Simulation summary

compound; symmetry; functional; mean atomic volume [A^3/atom]; experiment
Eu2BeZnSi2; P-6m2, hexagonal; r2SCAN meta-GGA; 20.9; -
TlHg2GaTe4; I-42m, tetragonal; r2SCAN+rVV10; 32.1; -
rubidium iodide; F-43m, cubic; rev-vdW-DF2; 69.2; RbI (Fm-3m): volume = 49.21 Å³/atom (diffraction)
Na2H2S3O10F2; P21212; r2SCAN+rVV10; 13.3; -